{"compound": "K6CoO4", "space_group": "P63mc", "method": "r2SCAN", "total magnetic moment per atom [μB/atom]": 0.0}
{"compound": "Cr2Nb2C3Si", "space_group": "P3m1", "system": "-0.5% biaxial strain in the (0001) plane", "method": "LDA", "total magnetic moment per atom [μB/atom]": 0.1}
{"compound": "LiCoPO4", "space_group": "I-4", "method": "LDA+U", "total magnetic moment per atom [μB/atom]": 0.4, "measured": "LiCoPO4 (olivine, orthorhombic, Pnma): saturation moment per atom 0.5143 μB (along b, pulsed-field magnetization)"}
{"compound": "Sc2BiFeO6", "space_group": "Cm", "method": "HSE06", "total magnetic moment per atom [μB/atom]": 0.5}
{"compound": "FeAlO2Cl2", "system": "free-standing 2D crystal", "method": "LDA", "remark": "not the ground state", "total magnetic moment per atom [μB/atom]": 0.6}
{"compound": "Ba2CuCl4I2", "space_group": "I4/mmm", "method": "LDA", "total magnetic moment per atom [μB/atom]": 0.0}
{"compound": "Nb2CrN3", "space_group": "Immm", "system": "at 3 GPa", "method": "PBEsol", "total magnetic moment per atom [μB/atom]": 0.4}
{"compound": "FePtPd6", "space_group": "Cmcm", "method": "vdW-DF", "total magnetic moment per atom [μB/atom]": 0.6}
{"compound": "NbVO4", "space_group": "I41md", "method": "HSE06", "total magnetic moment per atom [μB/atom]": 0.3}
{"compound": "LaMnZn2", "space_group": "P4/mmm", "system": "ε_[100] = -3%, uniaxial", "method": "LDA", "total magnetic moment per atom [μB/atom]": 0.8}
{"compound": "RhCoCuNi", "space_group": "Pmm2", "system": "Pmm2 site ordering, fraction of unlike pairs = 100%", "method": "AM05", "total magnetic moment per atom [μB/atom]": 0.8}
{"compound": "Cu2NiSe3", "space_group": "P-6m2", "system": "pressure: 3 GPa", "method": "HSE06", "remark": "doubtful: the run may have ended in a false, metastable or unconverged electronic or spin state", "total magnetic moment per atom [μB/atom]": 0.3}
{"compound": "NbTi3O8", "space_group": "C2/m", "method": "r2SCAN", "total magnetic moment per atom [μB/atom]": 0.1}
{"compound": "Fe2CoPdNi4", "space_group": "C2/m", "method": "LAK", "total magnetic moment per atom [μB/atom]": 1.4}
{"compound": "Zn4VN4", "space_group": "P-43m", "method": "TPSS", "total magnetic moment per atom [μB/atom]": 0.1}
{"compound": "hcp Ni", "system": "ε_[1-100] = +1.6%, uniaxial", "method": "PBEsol", "total magnetic moment per atom [μB/atom]": 0.6, "measured": "unstrained Ni (Fm-3m): saturation moment per atom 0.616 μB (extrapolated to 0 K)"}
{"compound": "Li2MnF6", "space_group": "P-3m1", "system": "-2% (0001) biaxial strain", "method": "PBEsol", "total magnetic moment per atom [μB/atom]": 0.3}
{"compound": "CsRb3Co2O4", "space_group": "P-1", "method": "PBE+U", "total magnetic moment per atom [μB/atom]": 0.0}
{"compound": "ScBi2FeO6", "space_group": "R3", "system": "[11-20]–[0001] shear strain: +6.75%", "method": "PBEsol", "remark": "not the ground state", "total magnetic moment per atom [μB/atom]": 0.5}
{"compound": "Co3Cu2", "space_group": "P3m1", "system": "-2% (0001) biaxial strain", "method": "PBEsol", "total magnetic moment per atom [μB/atom]": 0.9}
{"compound": "NiPS3", "space_group": "C2/m", "system": "+2% (001) biaxial strain", "method": "PBE+D3(BJ)", "total magnetic moment per atom [μB/atom]": 0.0}
{"compound": "PtPdCo4", "space_group": "R-3m", "method": "WC", "total magnetic moment per atom [μB/atom]": 1.4}
{"compound": "VWSe4", "space_group": "P-6m2", "method": "PBE+D3(BJ)", "total magnetic moment per atom [μB/atom]": 0.1}
{"compound": "NiHg2Al4", "space_group": "Cmcm", "method": "PBE", "total magnetic moment per atom [μB/atom]": 0.0}
{"compound": "La4Mn3RuSi4", "space_group": "Pmm2", "method": "MS2", "total magnetic moment per atom [μB/atom]": 0.5}
{"compound": "MnI2", "space_group": "C2/m", "system": "+3.6% uniaxial strain along [010]", "method": "PBEsol", "total magnetic moment per atom [μB/atom]": 0.0}
{"compound": "Ba5MoCr4O15", "space_group": "Amm2", "method": "r2SCAN", "total magnetic moment per atom [μB/atom]": 0.2}
{"compound": "Fe3Ga3N4Cl4", "space_group": "Imm2", "system": "+2.4% biaxial strain in the (001) plane", "method": "PBEsol", "total magnetic moment per atom [μB/atom]": 0.8}
{"compound": "V5Mn5Si6", "space_group": "P31m", "system": "lattice fixed to that of Nb5Mn5Si6", "method": "r2SCAN", "remark": "doubtful", "total magnetic moment per atom [μB/atom]": 1.0}
{"compound": "SmLa", "space_group": "R-3m", "system": "+1.5% uniaxial strain along [1-100]", "method": "PBE", "total magnetic moment per atom [μB/atom]": 3.3}
{"compound": "SrCaCr2Bi4", "space_group": "P4mm", "method": "rSCAN", "remark": "not the ground state", "total magnetic moment per atom [μB/atom]": 1.0}
{"compound": "Fe5CoSe6", "space_group": "P-3m1", "method": "PBE", "total magnetic moment per atom [μB/atom]": 1.1}